Simulation summary

HSE06 hybrid DFT predicts that K2GeTeO6 (space group R3) has a volume per atom of 14 Å³/atom.

r2SCAN meta-GGA predicts that rhombohedral HfNi₆Si₄ (space group R3̄m, #166) has a volume per atom of 12 Å³/atom.

r2SCAN meta-GGA gives tetragonal GdKNaNbO₅ (space group P4/nmm, #129) a volume per atom of 15 Å³/atom.

Measurements on LuZn (Pm-3m) find a volume of 21.27 Å³/atom (diffraction). r2SCAN meta-GGA predicts that B2 LuZn (space group Pm-3m) has a volume per atom of 21 Å³/atom.